Simulation summary

We ran SevenNet-l3i5 (machine-learned potential) on Cu3V [#221] (remark: without LO-TO splitting) and found that its highest-frequency Γ mode without LO–TO splitting is 235 cm⁻¹. When Al4BAs3Sb2 [#8] is calculated with DFT (PBEsol) (remark: without LO-TO splitting), the highest-frequency Γ mode without LO–TO splitting is 574 cm⁻¹. We ran PET-MAD-S 1.6 (machine-learned potential) on AgLaMgY [#216] and found that its volume is 27.3 Å³/atom. When CaRb2I3Cl [#71] is calculated with DFT (PBEsol), the conduction-band effective mass is 0.34 m₀. We ran r²SCAN+rVV10 on TiNbAu [P4/nmm] (+1.6% uniaxial strain along [100]) and found that its volume is 17.1 Å³/atom. When RbCl2F [P4/mmm] (+1% uniaxial strain along [100], other dimensions held) is calculated with DFT (PBEsol), the wavenumber of the lowest-lying optical phonon at the Brillouin zone centre (negative if imaginary) is 48.60 cm⁻¹. We ran hybrid DFT (HSE06) on NbAlO4 [#65] and found that its theoretical bandgap is 3.05 eV. When alpha-Ti [#194] (-1% uniaxial strain parallel to [0001]) is calculated with MS-PBEl, the density of states N(E) averaged over approximately EF ± 0.2 eV is 0.964 states/eV per atom, the Fermi velocity averaged over the Fermi surface is 3.083 10⁵ m/s, the elastic strain energy is 1.019 meV per atom and the σ_uniaxial (tensile > 0) is -1.467 GPa. We ran hybrid DFT (HSE06) on Cs3Li2I5 [Imm2] and found that its theoretical bandgap is 4.79 eV. We ran DFT (PBEsol) on AgCu3LuMg [#160] (remark: without LO-TO splitting) and found that its highest-frequency Γ mode without LO–TO splitting is 280 cm⁻¹. When PbSe2 [#140] is calculated with GFN1-xTB (tight binding) (remark: without LO-TO splitting), the highest-frequency Γ mode without LO–TO splitting is 300 cm⁻¹. When W8TiTa [#2] is calculated with LAK (remark: doubtful: it includes the strain energy of another functional's geometry), the enthalpy of mixing ΔH_mix from the C2/m end members TiW4 and TaW4 is 1.291 meV per atom. We ran hybrid DFT (HSE06) on GaSr2Si [#5] and found that its theoretical bandgap is 0.00 eV. When CaBaOS [#186] is calculated with SevenNet-l3i5 (machine-learned potential), the Hill shear modulus is 16.56 GPa, the polycrystalline Young's modulus (Hill) is 44.37 GPa, the elastic tensor component C11 is 67.23 GPa, the elastic tensor component C12 is 31.71 GPa, the elastic tensor component C13 is 38.64 GPa and the elastic tensor component C33 is 63.25 GPa. We ran rSCAN on Ca3PbF8 [Pm-3m] and found that its mh* (harmonic average over directions) is 2.277 m₀. When ZrS2 [#87] is calculated with HISS, the theoretical bandgap is 2.41 eV. Experiment gives ZrS2 (P-3m1) a band gap of 1.82 eV. When Pb5Al6 [#167] is calculated with DFT (r2SCAN), the wavenumber of the lowest-lying optical phonon at the Brillouin zone centre (negative if imaginary) is 19.88 cm⁻¹. When ZnHg2PbTe4 [#160] (lattice parameters set to CdHg2ZnTe4 values) is calculated with CAM-B3LYP+SOC, the theoretical bandgap is 2.49 eV. We ran DFT (r2SCAN) on ZnTiF6 [Fm-3m] (+3% biaxial strain in the (001) plane, other dimensions held) and found that its elastic strain energy is 17.27 meV per atom and its mean in-plane stress (negative in compression) is 5.661 GPa. When TlSbBr6 [#12] is calculated with DFT (PBEsol), the volume is 36.7 Å³/atom. When Ga2O3 [Pnma] is calculated with r²SCAN+D3(BJ)-ATM, the theoretical bandgap is 2.17 eV. Experimentally, Ga2O3 (β, C2/m) has a band gap of 4.6 eV. When TiYN [#129] is calculated with PBEsol+DMFT, the largest local d moment surviving at long times in the paramagnet is 0.244 μ_B, the maximum instantaneous local moment of a d shell is 1.585 μ_B and the mass enhancement m*/m is 1.223. We ran DFT (r2SCAN) on PdSe [#131] (6 GPa) and found that its volume is 20.5 Å³/atom. In experiments on PdSe (P42/mbc) at ambient pressure, the volume is 19.50 Å³/atom (153 K, diffraction). When ordered Hf0.5Zr0.5SnAs [#99] is calculated with DFT (PBEsol) (remark: without LO-TO splitting), the highest-frequency Γ mode without LO–TO splitting is 232 cm⁻¹. We ran hybrid DFT (HSE06) on AlCr6Ge [#200] (remark: doubtful: the reference from which the result counts may be unsound) and found that its ΔHf is 0.72 eV/atom. When SnHgLi2SeTe3 [#8] (+2.4% [010] uniaxial strain, lateral dimensions fixed) is calculated with hybrid DFT (HSE06), the wavenumber of the lowest-lying optical phonon at the Brillouin zone centre (negative if imaginary) is 36.43 cm⁻¹. When NbLaO4 [#13] (lattice parameters set to LuNbO4 values) is calculated with DFT (r2SCAN) (remark: without LO-TO splitting), the highest-frequency Γ mode without LO–TO splitting is 860 cm⁻¹. In experiments on NbLaO4 (C2/c), the highest zone-centre phonon is 803 cm⁻¹ (at room temperature, by Raman spectroscopy, on a polycrystal). We ran r²SCAN+D3(BJ) on Zn2Au2Pd [#166] (-0.5% isotropic strain within the (0001) plane) and found that its volume is 15.1 Å³/atom. We ran TASK on HfSeTe [#216] and found that its theoretical bandgap is 0.50 eV. We ran DFT (PBEsol) on Ga2CO [#115] and found that its maximum zone-centre vibrational frequency of the computational cell is 748.9 cm⁻¹. We ran DFT (PBEsol) on ScMnAsO [P4/nmm] (+0.5% biaxial strain in the (001) plane) and found that its wavenumber of the lowest-lying optical phonon at the Brillouin zone centre (negative if imaginary) is 77.55 cm⁻¹. When PtZnCaGe2 [#119] is calculated with hybrid DFT (HSE06) (remark: doubtful: it includes the strain energy of another functional's geometry), the ΔHf is -0.61 eV/atom.